Computed values

formula	space group	case	theory	computed widest gap near the Fermi level [eV]	computed gap between filled and empty levels [eV]	expt.
Al3 Bi1 Ga1 Sb3	No. 25	-	r2SCAN+D4	0.718	0.718	-
Sc5Al2N7	C2/m	neutral Al-on-Sc antisite (site 3 of 3), 42-atom cell	vdW-DF-cx	0.441	0.441	-
γ-LiAlO2	-	Sn replacing Al, substituted fraction x = 1/8	DFT (r2SCAN)	3.219	0.268	-
WMoSe2Te2	P3m1	under +2.25% of biaxial strain in the (0001) plane	HSE06@PBE	1.094	1.094	-
Pb2TiSnO6	Amm2	-	hybrid DFT (HSE06)	3.405	3.405	-
Cd4 Mg1 Te6 Zn1	No. 8	Al replacing Cd (site 4 of 4), substituted fraction x = 1/12	revPBE	1.023	0.000	-
Al2 As5 Ga2 In1	No. 8	neutral As monovacancy (next to 1 Ga and 3 In), supercell of 30 atoms	LAK	0.817	0.000	-
Hf1 O4 Zr1	No. 88	neutral interstitial Hf, supercell of 24 atoms	HSE06@PBE	3.579	1.134	-
Al2 Ga3 In1 P6	No. 115	neutral Al monovacancy, supercell of 24 atoms	DFT-PBE	1.132	0.000	-
hexagonal ZnS	-	Al replacing Zn, substituted fraction x = 1/18	DFT (r2SCAN)	2.780	0.000	undoped ZnS (2H, P63mc): band gap 3.91 eV (2 K, gap at Gamma)
Ge3Si3N8	P-6	neutral Si-on-Ge antisite, 28-atom cell	B3LYP	5.121	5.121	-
S1 Se1 W1	No. 187	neutral interstitial S, supercell of 36 atoms	HSE06@PBE	0.869	0.869	S1 Se1 W1 (P3m1): optical gap 1.9 eV (film, 1 layer, 0 K, photoluminescence)